Computed values

Compound; Symmetry; System; Functional; Remark; net magnetization [Bohr magnetons per atom]; lab value
β-NiMn; -; (001) in-plane biaxial strain of +0.5%; OFR2; -; 2.23; -
MnFeB8; P2/m; -; SCAN; -; 0.05; -
Co5Ni3Fe2; #38; -; DFT (PBEsol); -; 1.47; -
ZrFeOs2B2; #65; 120° spin spiral; DFT (PBEsol); -; 0.00; -
MnAlSbS; #160; -; DFT-LDA; not the ground state; 1.24; -
MnFe8Ni3; #47; pressurized to 2.5 GPa; r2SCAN meta-GGA; -; 2.35; -
Sc3Mn2IrSnGe2; Amm2; +3% uniaxial strain along [010]; DFT (PBEsol); -; 0.63; -
LaCoO3; #127; -; HSE06 hybrid DFT; -; 0.00; "LaCoO3 (perovskite, pseudocubic): saturation moment per atom 0.7 μB (10 K, per Co, at 25 kOe in plane; epitaxial film, tensile-strained on SrTiO3/Si(100), SQUID magnetometry)"
Mn3Fe7Pt2Pd2; #99; -; DFT (PBEsol); "not the ground state; doubtful: the cells may be in different spin or electronic states, so their differences needn't come from the stated change"; 1.72; -
Mg2Fe3Ga; #166; -; MS-PBEl; -; 1.14; -
UO2Br; #63; +2.4% [100] uniaxial strain; vdW-DF2; -; 0.25; -
CeCuHf2N4; #63; (001) in-plane biaxial strain of +1.6%; HSE06 hybrid DFT; -; 0.11; -
Mn4Ni5; #139; -; GAM; not the ground state; 1.87; -
1:2 ordered perovskite Ba3CoNb2O9; -; -; AM05; -; 0.20; saturation moment per atom 0.14 μB (powder, in a saturating field, 0.64 K, high-field VSM)
GdCuSi; #194; (10-10) in-plane biaxial strain of -4.5%; r2SCAN meta-GGA; -; 2.36; unstrained GdCuSi (AlB2 type, P6/mmm): saturation moment per atom 2.3 μB
FeCuC5N6O; #107; (110) in-plane biaxial strain of -0.8%; WC; -; 0.07; -
TmMn2Sn2; #139; in the TmMn2Ge2 lattice; r2SCAN meta-GGA; -; 1.67; -
MnFe4Co2Pd; P4/mmm; -; HSE06 hybrid DFT; -; 2.56; -
La2NiPtO6; C2/m; spins 120° spiral; DFT (PBEsol); -; 0.00; -
BaTi2AlO6; #8; -; r2SCAN meta-GGA; -; 0.10; -
BaSrMnZn2As2O2; #107; +1% biaxial strain in (001), no Poisson relaxation; HSE06 hybrid DFT; -; 0.55; -
Fe2Co5Ni5; #12; +1% biaxial strain in (010), no Poisson relaxation; HSE06 hybrid DFT; -; 1.66; -
MnNi3Ga2; #164; all spins aligned parallel; r2SCAN meta-GGA; -; 0.76; -
Ni2Co2PtAl5; C2/m; on the lattice of Ir2Co2PtAl5; r2SCAN meta-GGA; -; 0.23; -